Simulation summary

Compound, Symmetry, System, Theory, Remark, Result, measured
monoclinic Ga₂Ti₂O₇, "C2/m, #12", -, SCAN+rVV10, -, formation energy -2.73 eV/atom, -
CdPb4Se5, I4/mmm, -, GGA-PBEsol, -, volume 27.3 Å³/atom, -
ScPt2Cd, P4/mmm, -, sX-LDA, -, density of states within about 0.2 eV of the Fermi level 0.236 states/eV per atom; mean Fermi velocity 9.605 10⁵ m/s, -
Ag2SnBiTe4, Imma, Imma order with 46% unlike pairs, PET-MAD-S 1.6 (machine-learned potential), -, energy relative to the P2/m order 0.085 meV/atom, -
CePtSi, P63/mmc, on the lattice of CeNiSi, SevenNet-0 (machine-learned potential), -, elastic constant C44 37.41 GPa; Poisson's ratio (Hill average) 0.429; longitudinal speed of sound in a polycrystal 4.378 km/s; transverse speed of sound in a polycrystal 1.540 km/s; elastic Debye temperature 196.1 K, -
β-MoGe2, I4/mmm, +0.8% uniaxial strain along [110], MACE-MPA-0 (machine-learned potential), -, volume 15.8 Å³/atom, unstrained MoGe2 (Pnma): volume = 15.65 Å³/atom (diffraction)
K2MgCoH6, P-3m1, at 7.5 GPa, GGA-PBEsol, -, density of states within about 0.2 eV of the Fermi level 0.277 states/eV per atom, -
tetragonal SbTeO, "I4/mmm, #139", -, MACE-MPA-0 (machine-learned potential), doubtful: it relaxed to a cell whose proportions differ from the given one's by over 8%, lowest optical phonon at the zone centre (negative if imaginary) 34.34 cm⁻¹, -
tetragonal Cr₂PtPdNi₂, "P4/mmm, #123", -, PET-OMat-S (machine-learned potential), not the ground state; without LO-TO splitting, highest zone-center phonon 299 cm-1, -
C4H10N2O4, Pccn, "+2% biaxial strain in the (010) plane, other dimensions held", HSE06+D3(BJ), -, calculated band gap 7.00 eV, -
monoclinic nickel diselenide (NiSe₂), "C2/m, #12", ε_biax = +2.4% in the (001) plane, r²SCAN, -, lattice constant a 18.73 Å; lattice constant b 3.667 Å; lattice constant c 4.807 Å; density 6.537 g/cm³; mean distance to the nearest neighbour 2.420 Å; shortest distance from Ni to its first shell of neighbours 2.406 Å, unstrained NiSe2 (Pa-3): density = 6.7948 g/cm³ (300 K)
monoclinic Nb₂BiS₆, "C2/m, #12", ε_biax = -1% in the (001) plane, PET-MAD-S 1.6 (machine-learned potential), -, "energy relative to the unstrained cell 2.330 meV/atom; mean in-plane stress, positive in tension -1.582 GPa", -